Crystal & Symmetry & System & Method & Remark & Result & expt. \\
\hline
Hf$_2$Ti$_3$Nb$_3$C$_4$ & P3m1 & neutral vacant Hf site (next to 6 Hf, 3 Nb and 3 Ti), 48-atom supercell & r2SCAN meta-GGA & - & N(E) within ~0.4 eV of E$_F$ 0.588 states/eV per atom & - \\
Ba2Au3SnSb4 & C222 & Sr substituting for Ba, 1 in 6 & SOGGA11 & - & N(E) within ~0.4 eV of E$_F$ 0.318 states/eV per atom & - \\
L12 CrPt3 & Pm-3m & Cu substituting for Pt, 1 in 24 & EV93 & - & N(E) within ~0.4 eV of E$_F$ 1.079 states/eV per atom; spin polarization ratio near the Fermi energy 57.81 %; total spin magnetic moment of the cell 21.58 Bohr magnetons; maximum local spin moment 2.894 Bohr magnetons & - \\
MgLa$_5$Sc$_2$ & I4mm & neutral Sc-on-Mg antisite defect, 32-atom supercell & DFT-LDA & - & N(E) within ~0.4 eV of E$_F$ 1.350 states/eV per atom & - \\
TiPt$_4$Se$_{10}$ & P$\bar{3}$m1 & - & rVV10 & - & N(E) within ~0.4 eV of E$_F$ 0.356 states/eV per atom & - \\
Y$_6$Sb$_2$As$_3$Te & P$\bar{1}$ & Mn replacing Sb, 1/6 substitution & DFT (PBEsol) & - & N(E) within ~0.4 eV of E$_F$ 0.350 states/eV per atom; spin polarization ratio near the Fermi energy -19.55 %; total spin magnetic moment of the cell 3.273 Bohr magnetons; maximum local spin moment 3.528 Bohr magnetons & - \\
Ag5Sn & R32 & Mg substituting for Ag (next to 10 Ag and 2 Sn), 1 in 20 & r2SCAN+SOC & - & N(E) within ~0.4 eV of E$_F$ 0.257 states/eV per atom & - \\
Y$_4$SiSeS$_2$ & P2/m & - & rev-vdW-DF2 & - & N(E) within ~0.4 eV of E$_F$ 0.326 states/eV per atom & - \\
tetragonal MnV$_2$O$_4$ & I4$_1$/amd & - & MGGAC & not the ground state & N(E) within ~0.4 eV of E$_F$ 0.535 states/eV per atom; spin polarization ratio near the Fermi energy 99.95 %; maximum local spin moment 4.474 Bohr magnetons & MnV2O4 (Fd-3m): ordered moment 4.2 μB (for Mn, roughly, at 5 K, by neutron diffraction, on a powder) \\
ZrAgCu & P-6m2 & neutral Zr-on-Ag antisite, 36-atom cell & r2SCAN meta-GGA & - & N(E) within ~0.4 eV of E$_F$ 0.674 states/eV per atom & - \\
SrAg$_6$Zn$_6$ & C2/m & - & r2SCAN meta-GGA & - & N(E) within ~0.4 eV of E$_F$ 0.313 states/eV per atom & - \\
Ti4CrGa3 & I4/mmm & Ta substituting for Ti, 1 in 16 & HSE06 hybrid DFT & - & N(E) within ~0.4 eV of E$_F$ 0.484 states/eV per atom & - \\
ScHfPt$_6$ & P4/mmm & neutral vacant Pt site (next to 2 Hf, 8 Pt and 2 Sc), 32-atom supercell & r2SCAN meta-GGA & - & N(E) within ~0.4 eV of E$_F$ 0.390 states/eV per atom & - \\
Mg$_2$FeO$_4$ & Fddd & neutral vacant Mg site, 28-atom supercell & DFT (PBEsol) & doubtful: it relaxed to a cell whose proportions differ from the given one's by over 8% & N(E) within ~0.4 eV of E$_F$ 0.403 states/eV per atom; spin polarization ratio near the Fermi energy 76.88 %; total spin magnetic moment of the cell 14 Bohr magnetons; maximum local spin moment 2.914 Bohr magnetons & - \\
ordered NbSe$_{1.5}$Te$_{0.5}$ & P$\bar{6}$m2 & As replacing Te, 1/6 substitution & HISS & - & N(E) within ~0.4 eV of E$_F$ 0.613 states/eV per atom & - \\
NiSiP$_2$ & P$\bar{4}$m2 & neutral vacant P site, 32-atom supercell & SOGGA & - & N(E) within ~0.4 eV of E$_F$ 0.440 states/eV per atom & - \\